First-principles data

crystal	symmetry	system	functional	remark	result	observed
Pb<sub>2</sub>ZrSnO<sub>6</sub>	P4/mmm	-	MACE-MPA-0 (machine-learned potential)	-	atomic volume 14.4 Å3/atom	-
Fe<sub>3</sub>CoPtNi	P3m1	(0001) biaxial strain, ε = -2.25%	PET-OMat-S (machine-learned potential)	-	strain energy E<sub>s</sub> 14.29 meV per atom; mean in-plane normal stress in the tension-positive convention -8.619 GPa	-
PdHg<sub>2</sub>Zn	Pmm2	(001) biaxial strain, ε = -1.5%	PBE	-	DOS near E<sub>F</sub> (about ±0.2 eV) 0.348 states/eV per atom	-
zeta-niobium(V) oxide	-	-1.6% uniaxial deformation along [010]	r2SCAN	-	atomic volume 12.0 Å3/atom	unstrained Nb2O5 (C2/c): volume 11.91 Å³/atom (diffraction)
strontium hafnate (SrHfO<sub>3</sub>)	Pnma	-	r2SCAN	-	formation enthalpy -3.75 eV/atom	formation enthalpy -426.26 kcal/mol, or -3.6969 eV/atom (298 K)
InGaTe2	I4/mcm	+1.6% uniaxial strain along [001]	PBEsol	-	mean transverse strain ε<sub>trans</sub> -0.471 %	-
cubic double perovskite ScPb<sub>2</sub>SbO<sub>6</sub>	-	-	HSE06	-	computed minimum direct energy gap 4.056 eV	-
ordered ReMoS<sub>0.5</sub>Se<sub>3.5</sub>	P3m1	-	PBE+D3(BJ)	-	atomic volume 19.0 Å3/atom	-
tin monoxide (SnO)	Pmn2<sub>1</sub>	-	PBE+D3(BJ)	-	atomic volume 18.5 Å3/atom	SnO (P4/nmm): volume 18.13 Å³/atom (296 K, diffraction)
Mn<sub>2</sub>FeNi<sub>3</sub>	Pmmm	sheared by +4.5% between the [010] and [100] axes	PBEsol	-	net magnetic moment μ 1.90 Bohr magnetons per atom	-
Sr<sub>3</sub>Hf<sub>2</sub>SnO<sub>9</sub>	P-3m1	-	PBEsol	doubtful	hole eff. mass (directional harmonic avg.) 1.163 m_e	-
ZrNbCN	P4/mmm	(001) biaxial strain, ε = +1.2%	PBEsol	without LO-TO splitting	maximum zone-center phonon frequency (no LO-TO splitting) 619 1/cm	-
calcium fluoride (CaF<sub>2</sub>)	P4/mmm	-	r2SCAN	-	formation enthalpy -4.01 eV/atom	CaF2 (fluorite, Fm-3m): formation enthalpy -1219.6 kJ/mol (298 K)
Sr2HfSnO6	P4/m	-	RPBE	-	atomic volume 14.2 Å3/atom	-
yttrium niobate (YNbO<sub>4</sub>)	P2/c	(010) biaxial strain, ε = -2%	SevenNet-l3i5 (machine-learned potential)	-	atomic volume 12.4 Å3/atom	unstrained YNbO4 (C2/c): volume 12.36 Å³/atom (diffraction)
ZrTi5N6	C2/m	-	MS2	-	DOS near E<sub>F</sub> (about ±0.4 eV) 0.400 states/eV per atom	-
SnSiC2	P-4m2	+1% biaxial strain in the (100) plane	MS2	-	computed minimum direct energy gap 2.114 eV	-
NbMoAs<sub>4</sub>	Cm	-	PET-MAD-S 1.6 (machine-learned potential)	-	formation enthalpy -0.44 eV/atom	-
ordered Ga<sub>0.5</sub>Al<sub>0.5</sub>Bi	P-4m2	-2% uniaxial deformation along [001]	PBE	-	lowest zone-center optical phonon frequency (negative if imaginary) 33.73 1/cm	-
BiSbSe<sub>3</sub>	-	two-dimensional (2D) nanosheet	WC	-	conduction band minimum below the vacuum level 5.03 eV	-
indium monosulfide (InS)	P6<sub>3</sub>/mmc	cell parameters taken from InSe	PET-OMat-S+D3(BJ) (machine-learned potential)	without LO-TO splitting	maximum zone-center phonon frequency (no LO-TO splitting) 260 1/cm	unstrained InS (Pnnm): highest zone-centre phonon 317.6 cm⁻¹ (single crystal, 300 K, Raman scattering)
ordered Sn<sub>0.25</sub>Ge<sub>0.25</sub>Si<sub>0.5</sub>O<sub>2</sub>	Pmmm	sheared by +2.25% between the [100] and [001] axes	RPBE	-	hole eff. mass (directional harmonic avg.) 1.577 m_e	-
ScInSi<sub>2</sub>O<sub>7</sub>	C2/m	-	PBEsol	doubtful	hole eff. mass (directional harmonic avg.) 2.774 m_e	-
ordered Cd<sub>0.5</sub>Zn<sub>0.5</sub>S<sub>0.5</sub>Se<sub>0.5</sub>	Pmm2	(010) biaxial strain, ε = +2%	LDA	-	computed VBM–CBM gap 0.97 eV	Cd0.5Zn0.5S0.5Se0.5 (wurtzite, P63mc): band gap 2.43 eV (film, 300 K, optical transmission)